OFR2 predicts that monoclinic BiIn6SbTe4 in No. 12 has a density of states N(E) averaged over approximately EF ± 0.4 eV of 0.345 states/eV per atom.

r2SCAN meta-GGA gives tetragonal CdHg2SnTe4 in No. 82 a hole eff. mass (directional harmonic avg.) of 0.651 m0.

DFT (PBEsol) predicts that monoclinic Al2AsGaInP3 in No. 8 has a low-frequency dielectric constant of 12.3.

HSE06+D3(BJ) gives tetragonal AsSiTe2Zr2 in No. 115 (+2.25% biaxial strain in the (001) plane, other dimensions held) a lowest ω_opt(Γ) (< 0 if imaginary) of 76.77 cm-1.

DFT (PBEsol) predicts that hexagonal CuSnZr in No. 186 (+0.5% biaxial strain in the (0001) plane) has a lowest ω_opt(Γ) (< 0 if imaginary) of 91.01 cm-1.

rev-vdW-DF2 predicts that cubic BaCa2Mg in No. 225 has an average volume per atom of 38.6 Å³/atom.

DFT (PBEsol) predicts that tetragonal Mg2N4SiSn in No. 121 has a θD from elastic constants of 616.8 K.

r2SCAN meta-GGA gives Rh2Cd3AuZn6 in I4mm a volumetric mass density of 9.907 g/cm3, an average nearest-neighbour interatomic distance of 2.684 Å, a cell length a of 4.413 Å, a c-axis lattice parameter of 19.49 Å, an average bond length from Au to its 14 closest atoms of 2.960 Å and an average bond length from Cd to its 14 closest atoms of 2.991 Å.

r2SCAN+SOC predicts that tetragonal AlAuPd2 in No. 123 has an E_f of -0.64 eV per atom.

DFT (PBEsol) predicts that Sc2HfO5 in Cmcm has a hole eff. mass (directional harmonic avg.) of 1.559 m0, a Hill shear modulus of 65.55 GPa, a Young's modulus E in the Hill approximation of 173.9 GPa, a Poisson's ratio (Hill) of 0.326 and a longitudinal sound speed in the polycrystalline material of 6.828 km s⁻¹.

PET-OMAD-S (machine-learned potential) predicts that 4H-zinc(II) sulfide (+1.6% uniaxial strain along [0001]) has an average volume per atom of 19.4 Å³/atom. Experimentally, unstrained ZnS (4-layer polytype, P63mc) has a volume of 19.81 Å³/atom (diffraction).

PET-OMat-S (machine-learned potential) gives orthorhombic CoNiRuW in No. 47 (+3% biaxial strain in the (001) plane) an average volume per atom of 13.1 Å³/atom.

PBEsol+SOC predicts that cubic AlCoIrZr in No. 216 has a density of states N(E) averaged over approximately EF ± 0.2 eV of 0.371 states/eV per atom, a largest local magnetic moment (spin contribution) of 0.957 μ_B and a maximum absolute site-resolved orbital moment m_orb of 0.016 μ_B.

PET-MAD-S 1.6 (machine-learned potential) gives tetragonal Ca2GaIr2Si in No. 99 (remark: without LO-TO splitting) a top zone-centre optical mode of 352 cm-1.

DFT (PBEsol) gives cubic NTaTi3 in No. 221 (remark: without LO-TO splitting) a top zone-centre optical mode of 603 cm-1.

PBEsol+D3(BJ) gives CuO in P3221 an average volume per atom of 9.0 Å³/atom. When CuO (C2/c) is measured, the volume is 9.85 Å³/atom (diffraction).

r2SCAN meta-GGA gives Ge5C3 in Cm (+2% biaxial strain in the (001) plane, other dimensions held) a density of states N(E) averaged over approximately EF ± 0.2 eV of 0.084 states/eV per atom, a strain energy of 10.05 meV atom⁻¹ and a mean biaxial stress (tension positive) of 5.378 GPa.

r2SCAN meta-GGA predicts that Ca2P2O7 in C2/m (remark: without LO-TO splitting) has a top zone-centre optical mode of 1106 cm-1.

PET-OMAD-S (machine-learned potential) gives half-Heusler PtScSn a longitudinal sound speed in the polycrystalline material of 3.838 km s⁻¹, a polycrystalline shear wave velocity of 1.460 km s⁻¹ and a θD from elastic constants of 178.3 K.

r2SCAN meta-GGA predicts that tetragonal As5In6Sb in No. 115 has an E_f of -0.35 eV per atom.

DFT (PBEsol) gives monoclinic N3Nb5V in No. 8 an intrinsic resistivity at 300 K of 29.3 micro-ohm cm.

r2SCAN meta-GGA gives trigonal Cd3LuY2 in No. 164 a density of states N(E) averaged over approximately EF ± 0.4 eV of 0.735 states/eV per atom and a ΔH_mix relative to YCd (Pm-3m) and LuCd (Pm-3m) of -0.633 meV atom⁻¹.

TASK gives orthorhombic BrCl (bromine chloride) in No. 63 (+1% biaxial strain in the (100) plane) a theoretical energy band gap of 2.49 eV.

rev-vdW-DF2 predicts that rhombohedral AlGa2InP4 in No. 160 has a theoretical lowest direct bandgap of 1.192 eV.

DFT-LDA predicts that tetragonal Al4Co3Pt in No. 123 has a density of states N(E) averaged over approximately EF ± 0.2 eV of 0.324 states/eV per atom.

r2SCAN-L gives hexagonal C2MoN2Zr3 in No. 187 an E_f of -1.15 eV per atom.

DFT-LDA gives rhombohedral CsH2KPt in No. 160 an average volume per atom of 25.9 Å³/atom.

DFT-LDA gives tetragonal AgGa2Ge in No. 123 (on the lattice of MgGa2Ge) (remark: doubtful) an average Fermi velocity of 11.05 10⁵ m/s.

r2SCAN meta-GGA gives tetragonal Al4GaN5 in No. 82 (at 10 GPa) a theoretical lowest direct bandgap of 4.309 eV.

TPSS predicts that rhombohedral BiInTe2 in No. 166 has an average volume per atom of 33.9 Å³/atom.

HSE06 hybrid DFT gives monoclinic Ca2Cu4S3Se in No. 8 an E_f of -1.10 eV per atom.

OFR2 predicts that ScTiIr in P-62m has a density of states N(E) averaged over approximately EF ± 0.2 eV of 1.185 states/eV per atom.